Computed values

Crystal; Symmetry; Case; Functional; Remark; Result; measured
Ga5O12Y3 garnet; -; geometry: r2SCAN; HISS; -; theoretical lowest direct bandgap 6.36 eV; band gap 6.6 eV (garnet, 298 K)
CrNaO6Si2 pyroxene; -; -; vdW-DF2; -; "unit-cell edge length a 9.805 Å; b-axis length 8.862 Å; c lattice constant 5.382 Å; β angle 107.80 °"; a = 9.567, b = 8.695, c = 5.263 Å (10 K, neutron powder diffraction, on the paper's own axes)
KSb; #14; -; r2SCAN+rVV10; -; formation energy from the elements -0.57 eV per atom; formation enthalpy -83 kJ/mol (298 K, thermochemical tables)
chalcopyrite CdGeP2; #122; geometry: r2SCAN; HSE06; -; theoretical bandgap 1.67 eV; band gap 1.8 eV (chalcopyrite, 298 K)
antifluorite Mg2Sn; Fm-3m; -; r2SCAN+rVV10, corrected for spin-orbit coupling; -; formation energy from the elements -0.26 eV per atom; formation enthalpy -78.4 kJ/mol
InNbO4; P2/c; -; B3LYP; -; theoretical bandgap 5.01 eV; -
Nb; Im-3m; -; PBEsol, Reuss's bound at 300 K, on the crystal relaxed again in that; -; bulk elastic modulus 177 GPa; bulk modulus 168 GPa (bcc)
BiITe; #156; -; PBEsol; the highest of several in any direction; wavenumber of the LO mode at the zone centre 152 cm^-1; -
β-CrK2O4; -; -; B3LYP; without LO-TO splitting; top zone-centre optical mode 967 cm^-1; -
Li2SO4·H2O; #4; -; PBEsol; -; formation energy from the elements -1.72 eV per atom; formation enthalpy -1736 kJ/mol for Li2SO4(H2O), or -1.799 eV/atom (298.15 K)
ClOV; #59; -; vdW-DF-cx; -; volume 15.5 A^3/atom; volume 16.44 Å³/atom (diffraction)
marcasite CrSb2; -; -; B3LYP; in its own antiferromagnetic order; total magnetic moment per atom 0.00 μB/atom; CrSb2 (I4/mcm): saturation moment per atom 0.4 μB (saturation moment)
cubic Laves phase Al2Ca; -; -; PBEsol; -; formation energy from the elements -0.34 eV per atom; formation enthalpy -100 kJ/mol
Nb3Ir; Pm-3n; -; vdW-DF2; -; formation energy from the elements -0.42 eV per atom; -
C15 GdPt2; -; -; PBE; -; Gd spin magnetic moment m_s 6.93 Bohr magnetons; -
antifluorite Rb2S; -; -; PBE; -; theoretical lowest direct bandgap 2.30 eV; -
CsMnBr3; P63/mmc; -; PBE0; in its own antiferromagnetic order; total magnetic moment per atom 0.00 μB/atom; -
monoclinic CuF2; -; -; BEEF-vdW; -; theoretical lowest direct bandgap 1.01 eV; -
MgCu2-type Ni2Sc; -; -; rVV10; -; "Sc spin magnetic moment m_s 0.00 Bohr magnetons; Ni spin magnetic moment m_s 0.00 Bohr magnetons"; -
chalcopyrite As2CdGe; -; -; revTPSS; -; theoretical bandgap 0.00 eV; band gap 0.53 eV (chalcopyrite, 298 K)
Ba2NbO6Tb; #87; -; r²SCAN; -; "unit-cell edge length a 5.975 Å; c lattice constant 8.518 Å"; a = 5.984, c = 8.482 Å (diffraction)
CdS4Yb2 thiospinel; -; -; B3LYP; -; theoretical bandgap 1.73 eV; band gap 2.4 eV (powder, 300 K, optical)
L10 IrNb; -; -; r2SCANh; -; "unit-cell edge length a 2.852 Å; c lattice constant 3.865 Å"; a = 2.848, c = 3.863 Å (diffraction)
CsCuS3Zr; #63; -; r2SCANh; -; volume 24.1 A^3/atom; -